We ran r2SCAN+rVV10 on α-CdSO4 (space group Pmn2_1) and found that its cell volume per atom is 12 Å³ per atom. Measurements on it find a volume of 12.12 Å³/atom (diffraction). When LiPtH2 (space group P4/mmm) is calculated with r²SCAN, the calculated bandgap is 0.0 eV. When BaAgP7 (space group P21) is calculated with r²SCAN, the enthalpy of formation is -0.4 eV per atom. We ran r2SCAN+U on CoSiO3 (space group C2/c) and found that its enthalpy of formation is -2.4 eV per atom. When Gd3Ir2In3Bi (space group P-6) is calculated with r²SCAN, the shear modulus is 42 GPa and the E is 110 GPa. We ran GGA-PBE on MoOs2Zn (space group Fm-3m) (non-spin-polarized) and found that its volumetric mass density is 15.43 g/cm³, its cohesion energy is 5.90 eV per atom and its DOS at EF is 0.27 per eV per atom. When ordered Ti2Cd0.5Zn0.5 (space group P4/mmm) (non-spin-polarized) is calculated with r²SCAN, the volumetric mass density is 5.96 g/cm³, the cohesion energy is 3.67 eV per atom and the DOS at EF is 0.862 per eV per atom. When Ba2Cr3NiAs4 (space group C2/m) is calculated with r²SCAN, the maximum magnetic moment on an individual atom is 3.07 μB and the unsigned degree of spin polarisation at EF is 0.0 %. We ran r2SCAN+U on KCrF6 (space group R-3) and found that its volumetric mass density is 3.10 g/cm³ and its signed distance to the hull of all other phases (positive above) is -51 meV atom⁻¹. We ran B3LYP on Mn2VO6 (space group P4_2/mnm) and found that its cell volume per atom is 10 Å³ per atom. When CdIrTe2Cl (space group Pca21) is calculated with r2SCAN+rVV10, the magnetic moment is 0.0 μ_B/atom. We ran HSE06, on the structure from r2SCAN on Li3BN2 (space group C2/m) and found that its high-frequency dielectric constant (HSE06) is 3.57. We ran HSE on MoSBr (space group P-1) and found that its calculated bandgap is 1.1 eV. When orthorhombic BiNiO3 (space group Pnma) is calculated with r2SCAN+U, the cell volume per atom is 12 Å³ per atom. We ran HSE on AgCu5I6 (space group P3m1) and found that its calculated Eg^dir is 2.59 eV. We ran r²SCAN on HgZrS2 (space group P6_3/mmc) (non-spin-polarized) and found that its cell volume per atom is 26 Å³ per atom. We ran r²SCAN on CaCe2PbN (space group P4/mmm) and found that its volumetric mass density is 7.25 g/cm³, its signed distance to the hull of all other phases (positive above) is 12 meV atom⁻¹, its cohesion energy is 4.60 eV per atom and its DOS at EF is 0.51 per eV per atom. When Ag2CoCrO4 (space group P-3m1) is calculated with r²SCAN, the volumetric mass density is 7.15 g/cm³, the signed distance to the hull of all other phases (positive above) is 8 meV atom⁻¹ and the cohesion energy is 4.49 eV per atom. When LaYO2Cl2 (space group Pmma) is calculated with HSE, the calculated Eg^dir is 6.02 eV. When La2CuO4 (space group Cmce) is calculated with r²SCAN, the maximum magnetic moment on an individual atom is 0.50 μB, the μ_0M_s is 0.00 T and the energy by which FM order is favored over the best competing order is -95 meV per magnetic atom. Experiment gives it an ordered moment of 0.5 μB (for Cu, neutron diffraction). When DyMn4O8 (space group Cm) is calculated with r²SCAN, the volumetric mass density is 5.80 g/cm³ and the signed distance to the hull of all other phases (positive above) is 85 meV atom⁻¹. When FeHPO4 (space group P2_1) is calculated with r2SCAN+U+rVV10, the magnetic moment is 0.0 μ_B/atom. We ran r²SCAN on CuHg2GaO4 (space group P2/m) and found that its magnetic moment is 0.0 μ_B/atom. When Li3Fe5S8 (space group P-4) is calculated with r2SCAN+rVV10, the maximum magnetic moment on an individual atom is 3.44 μB, the μ_0M_s is 0.11 T and the energy by which FM order is favored over the best competing order is -352 meV per magnetic atom.